At the HSE06@PBE level, a free-standing 2D crystal of lead bromide in P3m1, No. 156 (2-layer stack) shows a calculated minimum direct energy gap of 3.593 eV. Experimentally, bulk PbBr2 (Pnma) has an optical gap of 3.93 eV (8 K, two-photon excitation spectroscopy).
At the HSE06@PBE level, ordered Sn0.5Si0.5O2 in I-4, No. 82 shows a calculated minimum direct energy gap of 5.356 eV.
According to HSEsol, the (11-20) surface of Sn2GeSi in R3m (8.6 Å film, hydrogen-capped) has a calculated minimum direct energy gap of 1.648 eV.
At the PBE0@PBE level, the (110) facet of cubic diamond (carbon) (film thickness: 5.1 Å, termination: H) shows a calculated minimum direct energy gap of 3.871 eV. In the lab, bulk C (diamond, Fd-3m) shows a smallest direct gap of 7.4 eV (298 K).
At the HSE03 level, NbGaS2Se2 in Pm, No. 6 shows a calculated minimum direct energy gap of 0.367 eV.
According to GGA-PBE, the (10-11) surface of In2S3 in R-3c (11.0 Å film) has a calculated minimum direct energy gap of 1.133 eV. When bulk In2S3 (β, tetragonal, spinel type, I41/amd) is measured, the smallest direct gap is 2.03 eV.
According to GGA-PBE, InScY2N4 in C2/m, No. 12 has a calculated minimum direct energy gap of 1.421 eV.
At the HSE06@PBE level, the (11-20) facet of ordered SnS0.5Se0.5 in R-3m, No. 166 (8.3 Å thick film) shows a calculated minimum direct energy gap of 1.299 eV.
At the GGA-PBE level, the (010) facet of FeB-type lanthanum monosilicide (4.0 Å thick film) shows a calculated minimum direct energy gap of 0.319 eV.
At the HSE06@PBE level, the (010) facet of orthorhombic cadmium stannate (14.9 Å thick film) shows a calculated minimum direct energy gap of 1.897 eV.
At the GGA-PBEsol level, the (010) facet of lanthanum yttrium oxide in P21/m, No. 11 (3.8 Å thick film) shows a calculated minimum direct energy gap of 3.526 eV.
According to GLLB-SC, a sheet of PbBrI in P3m1 (3 layers) has a calculated minimum direct energy gap of 4.175 eV.
According to r2SCANh, the (010) surface of TaVO5 in P21/m (3.7 Å film) has a calculated minimum direct energy gap of 3.147 eV.
At the HSE06 hybrid DFT level, the (010) facet of ordered Hf0.5Ti0.5O2 in P21/m, No. 11 (3.6 Å thick film) shows a calculated minimum direct energy gap of 5.593 eV.
According to GGA-PBE, the (001) facet of gamma-stannous fluoride (6.1 Å thick film) has a calculated minimum direct energy gap of 3.085 eV.
According to r2SCAN meta-GGA, the (010) facet of ordered In0.25Al0.75As in Cm, No. 8 (4.1 Å thick film) has a calculated minimum direct energy gap of 2.334 eV.
At the HSE06@PBE level, the (110) facet of cubic strontium fluoride in Fm-3m, No. 225 (16.3 Å thick film) shows a calculated minimum direct energy gap of 7.452 eV.
At the PBE0@PBE level, the (010) facet of yttrium fluoride in Pnma, No. 62 (6.9 Å thick film) shows a calculated minimum direct energy gap of 10.12 eV.
At the HSE06 hybrid DFT level, PbSn4Te5 in I4/mmm shows a calculated minimum direct energy gap of 0.409 eV.
According to HSE06@PBE, the (010) facet of Al2GaIn2As5 in Cm, No. 8 (8.3 Å thick film) has a calculated minimum direct energy gap of 1.982 eV.
According to HSE06@PBE, the (001) facet of alpha-cristobalite silica (6.8 Å thick film) has a calculated minimum direct energy gap of 5.657 eV. In experiments on bulk SiO2 (P42/mnm), the optical gap is 8.75 eV (single crystal, 290 K, optical absorption threshold).
According to PBE+D3(BJ), a free-standing 2D crystal of MoWSSe3 in Cm, No. 8 (layer count 1) has a calculated minimum direct energy gap of 1.523 eV.
According to GGA-PBE, the (110) facet of zinc-blende gallium nitride in F-43m, No. 216 (9.6 Å thick film) has a calculated minimum direct energy gap of 1.529 eV. Experimentally, bulk GaN (zincblende, F-43m) has a band gap of 3.3 eV (0 K, direct).
According to HSEsol, the (110) facet of zinc-blende copper(I) chloride (13.4 Å thick film) (remark: doubtful: the cells may differ in a second way, such as a distortion that only some of them made, so their differences needn't come from the stated change) has a calculated minimum direct energy gap of 2.496 eV. Experimentally, bulk CuCl (F-43m) has a band gap of 3.3 eV.